* orthorhombic Zn₃Se₂Te in C222, no. 21: hybrid DFT (HSE06) calculated largest E_g near the Fermi energy 2.035 eV, calculated E_gap (HOMO-LUMO) 2.035 eV
* monoclinic indium gallium selenide (InGa₃Se₄) in Cm, no. 8: DFT (LDA) hole conductivity effective mass (directional harmonic mean) 0.198 m_0
* CuCd2InSe4 in Cm, (010) surface, 8.4 Å film: hybrid DFT (HSE06) calculated minimum direct band gap 1.708 eV [lab value: bulk CuCd2InSe4 (alloy, F-43m): band gap = 1.05 eV]
* rhombohedral CuK₂RbCs₂Sb₂ in R3̄m, no. 166, point defect Ba_Rb, 1-in-4 replacement: DFT (r2SCAN) calculated largest E_g near the Fermi energy 1.403 eV, calculated E_gap (HOMO-LUMO) 0.000 eV
* Co2ZnAl3 in P4/mmm: SevenNet-0 (machine-learned potential) (remark: doubtful: it relaxed to a cell whose proportions differ from the given one's by over 8%) C44 20.02 GPa, Poisson's ratio (Hill) 0.380, longitudinal wave velocity of the polycrystalline aggregate 5.530 km/s, shear sound speed (polycrystalline) 2.435 km/s, elastic Debye temperature θ_D 346.9 K
* half-Heusler TiPtGe in F-43m, Pd substituting for Ge, 1 in 8: DFT-PBEsol ΔE_sub 2.57 eV
* monoclinic Au₇Ag₅ intermetallic in C2/m, no. 12, (010) face, 13.0 Å thick layer: DFT (LDA) density of states N(E) averaged over approximately E_F ± 0.2 eV 0.266 states/eV per atom
* BaAuBiSe3 in P21/m: DFT (r2SCAN) (remark: doubtful: it includes the strain energy of another functional's geometry) heat of formation -0.93 eV per atom
* orthorhombic Ga₃InN₂As₂ in Cmm2, no. 35, point defect O_N, 1-in-8 replacement: DFT (r2SCAN) unit cell dimension a 7.492 Å, lattice parameter b 7.453 Å, c 5.123 Å, volume change per atom 1.745 %
* c-zirconium(IV) nitride: M06 calculated E_gap 2.47 eV [lab value: band gap = 1.6 eV (cubic (c-Zr3N4))]
* InGa4AsSb4 in Cm: PET-MAD-S 1.6 (machine-learned potential) V/N 28.7 Å³/atom
* tetragonal B₃As₂Sb in I4̄m2, no. 119, point defect Ge_As, 1-in-10 replacement: SCAN (remark: doubtful: it includes the strain energy of another functional's geometry) ΔE_sub 0.95 eV
* orthorhombic beryllium cadmium oxide (BeCd₂O₃) in Cmc2₁, no. 36, (110) face, 10.0 Å thick layer: hybrid DFT (HSE06) average nearest-neighbor distance 1.797 Å, extent of the slab's atomic coordinates along the surface normal 9.390 Å, shortest interatomic distance d_min 1.609 Å
* Ti₃Ga intermetallic, (111)-oriented film, roughly 9 angstroms thick: DFT (LDA) density of states N(E) averaged over approximately E_F ± 0.2 eV 1.550 states/eV per atom
* cubic VCo₇ intermetallic in Fm3̄m, no. 225, point defect Ta_V, 1-in-4 replacement: DFT (r2SCAN) (remark: doubtful) density of states N(E) averaged over approximately E_F ± 0.4 eV 0.804 states/eV per atom, spin polarization near the Fermi level -67.65 %, net spin magnetisation per cell 38.53 Bohr magnetons, maximum local spin moment 2.062 Bohr magnetons
* tetragonal tin germanide (SnGe₂) in I4₁/amd, no. 141, (001) face, slab thickness 4.5 Å, H-passivated: DFT (r2SCAN) EA 2.82 eV
* CdI2-type hafnium disulfide, point defect Re_Hf, 1-in-9 replacement: r²SCAN+rVV10 (remark: doubtful) maximum local spin moment 1.891 Bohr magnetons
* FeGe2 in I4/mcm, As substituting for Ge, 1 in 16: PBEsol+DMFT largest persistent d-electron local moment in the paramagnet 0.975 Bohr magnetons, largest unscreened (instantaneous) d-shell local moment 1.924 Bohr magnetons
* Sc6PtTe2 in P31m, neutral N interstitial, 27-atom cell, from the pure elements: DFT (r2SCAN) E_form -2.16 eV
* trigonal magnesium lead tin sulfide (MgPbSnS₃) in P3m1, no. 156, (112̄0) face, 5.9 Å thick layer: hybrid DFT (HSE06) calculated E_gap 0.74 eV
* trigonal VWS₂Se₂ in P3m1, no. 156: PBEsol+DMFT largest persistent d-electron local moment in the paramagnet 0.533 Bohr magnetons, largest unscreened (instantaneous) d-shell local moment 1.843 Bohr magnetons
* monoclinic tantalum molybdenum silicide (TaMo₂Si₆) in C2/m, no. 12: DFT (r2SCAN) V/N 13.8 Å³/atom
* tetragonal molybdenum cobalt nickel silicide (MoCoNi₂Si₅) in I4̄m2, no. 119, point defect Ni_Co×, 45-site supercell, all Δμ = 0 relative to the elemental phases: DFT-PBEsol E_form 0.33 eV
* tetragonal Mn₂Hg₅ intermetallic in P4/mbm, no. 127, (100) face, 9.7 Å thick layer: DFT (LDA) density of states N(E) averaged over approximately E_F ± 0.2 eV 0.639 states/eV per atom, spin polarization near the Fermi level -61.43 %, maximum local spin moment 4.026 Bohr magnetons
* orthorhombic silver copper tin antimonide (Ag₁₁CuSn₃Sb) in Pmm2, no. 25, point defect Sb_Sn× (next to 11 Ag and 1 Cu), 32-atom supercell: hybrid DFT (HSE06) density of states N(E) averaged over approximately E_F ± 0.4 eV 0.218 states/eV per atom
* Hf6PtSe2 in P31m, S substituting for Se, 1 in 12: DFT (r2SCAN) density of states N(E) averaged over approximately E_F ± 0.4 eV 0.515 states/eV per atom
* Zr4Zn2S in C2/m, (100) surface, 8.9 Å film: DFT (r2SCAN) WF 3.64 eV
* cubic titanium cobalt germanide (Ti₄Co₇Ge₆) in Im3̄m, no. 229, point defect Si_Ge, 1-in-12 replacement: DFT (r2SCAN) unit cell dimension a 7.578 Å, average distance from the dopant site to its 5 nearest neighbors 2.300 Å, volume change per atom -0.496 %
* rhombohedral tin bismuth phosphide (Sn₄Bi₂P) in R3̄m, no. 166, (101̄1) face, 7.4 Å thick layer: DFT (r2SCAN) (remark: doubtful) density of states N(E) averaged over approximately E_F ± 0.2 eV 0.428 states/eV per atom
* monoclinic Hf₂SSe₃ in P2₁/m, no. 11, ultrathin sheet, thickness 1 layer: r²SCAN+D3(BJ) cleavage energy E_cl 0.33 J/m²
* Ca4BiTe2Br in I4/mmm, (100) surface, 15.7 Å film: HISS+SOC calculated E_gap 1.71 eV
* CaMg5La4 in P4/mmm, (101) surface, 15.4 Å film: SOGGA density of states N(E) averaged over approximately E_F ± 0.2 eV 1.138 states/eV per atom